Within GGA-PBEsol, CuTaVO6 (space group P-1) (P-1 order with 67% unlike pairs) (remark: not the ground state) is found to have a largest atomic spin magnetic moment of 0.569 μ_B and an energy relative to the P1 ordering of -6.712 meV atom⁻¹.
Within GGA-PBEsol, Y2FeAu (space group P4/mmm) (+0.75% biaxial strain in the (001) plane) (remark: doubtful) is found to have a largest atomic spin magnetic moment of 1.635 μ_B, a magneto-crystalline anisotropy energy per atom (positive values indicate an easy axis) of -0.237 meV atom⁻¹ and a ΔE vs. the undeformed cell of 0.598 meV atom⁻¹.
Within rVV10, Cr2CdC (space group Cm) (spins 120° spiral) (remark: doubtful) is found to have a largest atomic spin magnetic moment of 0.016 μ_B.
Sn2MnTe2F2 (space group P-4m2) was studied in HSEsol, where its largest atomic spin magnetic moment equals 4.396 μ_B.
Within r2SCAN+SOC, BaFeSeO6 (space group P312) is found to have a largest atomic spin magnetic moment of 1.788 μ_B and a largest magnitude of the atomic orbital moment μ_L of 0.006 μ_B.
Sr3MgFe2O9 (space group P-3m1) (-3% biaxial strain in the (0001) plane) was studied in PBEsol+U, where its largest atomic spin magnetic moment equals 2.996 μ_B.
Within HISS, RuInF6 (space group R-3m) (remark: not the ground state) is found to have a largest atomic spin magnetic moment of 1.964 μ_B.
Within HSEsol, Na2FeBr4 (space group Cmmm) (spins up-up-down) is found to have a largest atomic spin magnetic moment of 3.632 μ_B.
Within GGA-PBEsol, CuFeCoSnGe (space group Pmma) (spins parallel) is found to have a largest atomic spin magnetic moment of 1.383 μ_B, an average DOS within approximately ±0.4 eV of the Fermi level of 0.719 states/eV per atom and a near-E_F spin polarization of -15.18 %.
Rb2UF6 (space group P-62m) was studied in PBEsol+SOC, where its largest atomic spin magnetic moment equals 1.559 μ_B and its largest magnitude of the atomic orbital moment μ_L equals 2.911 μ_B.
Rb2MgMnF6 (space group P4/mmm) (+1.5% biaxial strain in the (001) plane, other dimensions held) was studied in DSH (remark: not the ground state), where its largest atomic spin magnetic moment equals 4.727 μ_B.
Within HSE06+D3, C14H20CuF12N2O2 (space group P2/c) (at 1.5 GPa) is found to have a largest atomic spin magnetic moment of 0.663 μ_B.
VSe (space group P63/mmc) (-1.2% biaxial strain in the (10-10) plane) was studied in HSE (remark: not the ground state), where its largest atomic spin magnetic moment equals 2.723 μ_B.
V2TiMoS8 (space group Pmm2) was studied in HISS, where its largest atomic spin magnetic moment equals 1.359 μ_B.
Within HSE12s, MnCoSn2 (space group P6/mmm) (spins parallel) is found to have a largest atomic spin magnetic moment of 3.893 μ_B.
SrCu3Ge4O12 (space group Im-3) (+2% biaxial strain in the (001) plane, other dimensions held) was studied in GGA-PBEsol, where its largest atomic spin magnetic moment equals 0.606 μ_B, its ΔE vs. the undeformed cell equals 11.10 meV atom⁻¹ and its avg. in-plane stress (+ = tension) equals 9.429 GPa.
Within r2SCAN+rVV10, MnSn2TaO8 (space group Immm) is found to have a largest atomic spin magnetic moment of 3.466 μ_B.
La2TiNiO6 (space group R-3) was studied in HSE, where its largest atomic spin magnetic moment equals 1.703 μ_B. As measured, La2TiNiO6 (P21/c) has an ordered moment of 2.05 μB (for Ni, 1.5 K, neutron powder diffraction).
CoAu7Si2 (space group I4/mmm) was studied in LAK, where its largest atomic spin magnetic moment equals 2.070 μ_B.
Within r2SCAN+SOC, Rh4CoSi2 (space group R-3m) (spins up-up-down) is found to have a largest atomic spin magnetic moment of 1.907 μ_B and a largest magnitude of the atomic orbital moment μ_L of 0.098 μ_B.
C10H8Cl2CuI2N2 (space group P-1) was studied in PBEsol+SOC, where its largest atomic spin magnetic moment equals 0.499 μ_B and its largest magnitude of the atomic orbital moment μ_L equals 0.030 μ_B.
Within HSE, MnSeO4 (space group Cmcm) is found to have a largest atomic spin magnetic moment of 4.596 μ_B. In experiments on it, the ordered moment is 4.76 μB (α, NiSO4 type, for Mn, 5 K, neutron diffraction).
Within PBE0, Mg3ZnV2O8 (space group R-3m) (+2.4% uniaxial strain along [0001]) is found to have a largest atomic spin magnetic moment of 1.092 μ_B.
AgCrF5 (space group Immm) (spins alternating (001) planes) was studied in GGA-PBEsol, where its largest atomic spin magnetic moment equals 2.037 μ_B and its E − E(FM start) equals 3.59 meV per Cr atom.